DFT results

## copper gallium ditelluride in Pm, biaxial ε∥ = -0.8%, (001) plane
DFT-LDA results
electronic DOS in a window of about ±0.2 eV centered on the Fermi energy: 0.059 states/eV per atom

## Heusler TiRu2Al
SOGGA results
c44: 107.5 GPa
VRH Poisson's ratio: 0.305
longitudinal sound speed in the polycrystalline material: 6.631 km/s
shear sound speed (polycrystalline): 3.511 km/s
elastic Debye temperature θD: 489.7 K

## Pb3BeSSe3 in Cm
DFT (PBEsol) results
E_f: -0.5 eV/atom

## C5H4N2O3Te2 in P-1
rVV10 results
remark: doubtful: the cell isn't fully relaxed
volume: 14 Å3/atom

## SnSiO4 in F-43m
DFT (PBEsol) results
modulus of rigidity (Hill average): 22.16 GPa
Young's modulus (Voigt–Reuss–Hill average): 62.30 GPa
c11: 124.9 GPa
c12: 102.7 GPa
c44: 35.09 GPa

## anatase titanium(IV) oxide in I4_1/amd, -1% uniaxial strain parallel to [100]
rigid-ion Morse (force field) results
energy relative to the unstrained structure: 0.880 meV per atom
uniaxial normal stress (compression negative): -2.478 GPa

## ordered Mg0.5Cd0.25Zn0.25S in P3m1
r2SCAN meta-GGA results
volume: 22 Å3/atom

## Ge2SeTe in Cm
DFT-LDA results
calculated Eg^dir: 0.698 eV

## LiAgSc2Se4 (lithium silver scandium selenide) in I-4
HISS results
calculated energy band gap: 3.2 eV

## intermetallic BaY2Hg4 in Immm
r2SCAN meta-GGA results
mass density: 9.444 g/cm^3
average nearest-neighbor distance ⟨dNN⟩: 3.112 Å
lattice parameter a: 3.807 Å
unit cell dimension b: 4.963 Å
c lattice constant: 20.80 Å
Y-site bond length averaged over the 7 nearest neighbours: 3.154 Å

## LaIr2In9 in P6/mmm
TM results
electronic DOS in a window of about ±0.4 eV centered on the Fermi energy: 0.420 states/eV per atom

## YbBO3 in R-3c
SevenNet-l3i5 (machine-learned potential) results
volume: 13 Å3/atom
expt.: YbBO3 (P63/mcm): volume 10.53 Å³/atom (diffraction)